| Formula | Symmetry | Case | Theory | Theoretical direct band gap [eV] | lab value |
|---|---|---|---|---|---|
| (100) rutile SnO2 surface | - | film 4.8 angstroms in thickness | PBE+D3 | 1.613 | SnO2 (P42/mnm): band gap = 3.5 eV (n-type electrode) |
| (010) ZnCdBe2Te3Se surface | Cm, No. 8 | film 4.1 angstroms in thickness | HSE06@PBE | 3.448 | - |
| (11-20) ZnMgO2 surface | R3m, No. 160 | film 8.1 angstroms in thickness | HSE06@PBE | 3.766 | ZnMgO2 (alloy, P63mc): band gap = 4.5 eV (film) |
| beta-HgS | F-43m, No. 216 | - | HSE06 | 0.406 | HgS (F-43m): optical gap = 0.54 eV (film, absorption edge from transmission and reflection) |
| MgZn2Te3 | Imm2 | - | r2SCAN | 2.117 | - |
| (100) AgKSb2S4 surface | C2, No. 5 | film 10.2 angstroms in thickness | r2SCANh | 2.247 | - |
| Bi2Te3 | R-3m | sheet, 3 layers | PBE+D3(BJ) | 0.453 | bulk Bi2Te3 (R-3m): smallest direct gap = 0.18 eV |
| (100) ZrHfO4 surface | Pmmn, No. 59 | film 5.4 angstroms in thickness | HSE06@PBE | 4.327 | - |
| (0001) Cu3AgO2 surface | R-3m, No. 166 | film 6.2 angstroms in thickness | LDA | 1.018 | - |
| TlLuAsCl | R3m, No. 160 | freestanding sheet, 1L nanosheet | LDA | 2.268 | - |
| Ga2AlAs3 | P3m1 | (11-20) surface, 10.1 Å film | HSE06 | 1.779 | - |
| Sb2Se3 | Pnma | sheet, 2 layers | HSE06@PBE | 1.349 | bulk Sb2Se3 (orthorhombic, Pnma): smallest direct gap = 1.17 eV (298 K) |